Relaxed structures from a DFT study of Ta on Ga's site in GaSb (F-43m)

They can include metastable forms and reference structures, such as a clean host or a free molecule. Learned potentials proposed many of the starting structures, and made any amorphous part.

A periodic cell (Ga26Sb27Ta, charge -2, atomic moments summing to 1.2 μB), relaxed in r2SCAN+rVV10 with forces of up to 0.16 eV/Å left:
54
Lattice="9.157 0 -9.157 0 9.157 -9.157 9.157 9.157 0" pbc="T T T"
Ga 15.182 15.242 -18.223
Sb 10.379 10.761 -17.097
Sb 16.733 17.003 -16.97
Sb 13.779 13.658 -16.677
Ga 12.06 9.425 -15.407
Ga 18.136 15.339 -15.359
Ga 12.239 15.232 -15.227
Ga 15.208 18.253 -15.194
Ga 15.285 12.177 -15.089
Sb 10.589 7.733 -13.9
Sb 7.611 10.737 -13.778
Sb 13.784 10.495 -13.694
Sb 10.795 13.645 -13.69
Sb 17.005 13.597 -13.617
Sb 13.832 16.642 -13.643
Ga 12.12 6.195 -12.367
Ga 9.262 15.227 -12.278
Ga 9.133 9.185 -12.24
Ga 12.387 12.166 -12.184
Ga 12.29 18.238 -12.248
Ga 15.334 15.039 -12.143
Sb 16.076 11.286 -11.424
Sb 10.677 4.656 -10.761
Sb 13.662 7.541 -10.682
Sb 7.596 7.642 -10.715
Sb 4.543 10.737 -10.696
Sb 10.685 10.708 -10.716
Sb 7.615 13.81 -10.694
Sb 10.504 16.996 -10.721
Sb 13.854 13.598 -10.469
Ta 17.657 9.712 -9.818
Ga 12.116 15.329 -9.322
Ga 9.125 6.117 -9.183
Ga 12.184 9.143 -9.184
Ga 6.079 9.185 -9.173
Ga 9.125 12.216 -9.185
Ga 12.191 3.173 -9.139
Ga 6.783 2.32 -8.645
Sb 4.416 7.735 -7.717
Sb 10.593 13.854 -7.712
Sb 7.543 4.657 -7.635
Sb 10.688 7.595 -7.621
Sb 13.666 10.631 -7.554
Sb 7.604 10.706 -7.619
Ga 5.945 6.2 -6.182
Ga 12.127 12.302 -6.18
Ga 9.17 3.17 -6.133
Ga 9.135 9.143 -6.114
Sb 4.524 4.611 -4.628
Sb 7.645 7.526 -4.639
Sb 10.775 10.62 -4.631
Ga 6.088 3.11 -3.07
Ga 0.558 2.292 -2.333
Ga 6.886 8.431 -2.267
